compound, symmetry, method, atomic volume [Å3/atom], measured
Zr4O5N2, Cc, DFT (r2SCAN), 12.1, -
NaLi11Ag6BiSb5, P-4m2, DFT (r2SCAN), 18.6, -
MgAl4HfN6, Cm, DFT (r2SCAN), 11.4, -
L12 TiPd3, Pm-3m, DFT (r2SCAN), 14.8, volume 13.94 Å³/atom (diffraction)